the calcium titanium nitride CaTiN2 in P2_1/c was studied in DFT (PBE), where its volume equals 15.7 Å³ per atom. Experimentally, CaTiN2 (Pmmn) has a volume of 13.41 Å³/atom (293 K, diffraction). Within r2SCAN meta-GGA, CMgO6S in Imm2 is found to have a magnetic moment of 0.00 Bohr magnetons per atom. Ra2BaCl6 in P-3m1 was studied in r2SCAN+rVV10, where its magnetic moment equals 0.00 Bohr magnetons per atom. Within DFT (PBE), MnCuP in P-62m is found to have a density ρ of 6.44 g/cm3, a decomposition energy ΔEd (compound minus competing phases) of 224 meV atom⁻¹, a cohesive energy of 3.83 eV/atom and a total density of states (TDOS) at EF of 0.41 per eV per atom. BaTiO3 (barium metatitanate) in Amm2 was studied in r2SCANh, where its computed Eg (direct) equals 3.98 eV, its density ρ equals 5.99 g/cm3 and its decomposition energy ΔEd (compound minus competing phases) equals -40 meV atom⁻¹. Experimentally, BaTiO3 (phase not stated) has a density of 6.02 g/cm³ (with 0.45 wt% Fe2O3). Experimentally, BaTiO3 (tetragonal, P4mm) has a smallest direct gap of 3.05 eV (single crystal, 298 K, from k^2 extrapolation, optical absorption edge). the Y-Sc-Ni-Al compound YScNiAl2 in C2/m was studied in r2SCAN meta-GGA, where its density ρ equals 4.19 g/cm3, its cohesive energy equals 4.49 eV/atom and its total density of states (TDOS) at EF equals 0.58 per eV per atom. NbS2Br2 in P-1 was studied in r2SCAN+rVV10, where its magnetic moment equals 0.00 Bohr magnetons per atom. Within GW (G0W0@r2SCAN), antifluorite dipotassium hexachloroplatinate (start: r²SCAN) is found to have a computed Eg of 4.16 eV. Within r2SCAN meta-GGA, NaPt6TlB2 in P6/mmm is found to have a volume of 15.1 Å³ per atom. Within r2SCAN+U, the gold chromium fluoride AuCrF5 in C2/c is found to have a maximum local magnetic moment of 2.35 μB, a Js of 0.00 T and an energy of the lowest non-ferromagnetic order relative to the ferromagnetic state of -34 meV per magnetic atom. the mercury iron fluoride HgFeF6 in P-1 was studied in r2SCAN meta-GGA, where its magnetic moment equals 0.00 Bohr magnetons per atom. C10H10O4S2 in P-1 was studied in r2SCAN+D4, where its ΔHf equals -0.35 eV/atom. the calcium beryllium nitride CaBe2N2 in P-3m1 was studied in r2SCAN meta-GGA, where its magnetic moment equals 0.00 Bohr magnetons per atom. AsCaMnO5 in C2/c was studied in r2SCAN+U, where its spin polarisation of the current along its most favourable direction equals 0.0 %, its max. AM spin splitting equals 0.00 eV, its avg. altermagnetic splitting ΔE_avg equals 0.000 eV and its energy gain of the most stable altermagnetic configuration over the lowest non-altermagnetic one equals -11.4 meV per magnetic atom. Within r2SCAN meta-GGA, ClCoO3Sr2 in P4/nmm is found to have a maximum local magnetic moment of 2.68 μB and a Js of 0.00 T. Experiment gives ClCoO3Sr2 (P4/nmm) an ordered moment of 2.82 μB (for Co, at 3 K, by neutron diffraction, on a powder). Within r2SCAN+rVV10, the potassium mercury telluride K2HgTe2 in Pbam is found to have a density ρ of 4.64 g/cm3 and a cohesive energy of 2.37 eV/atom.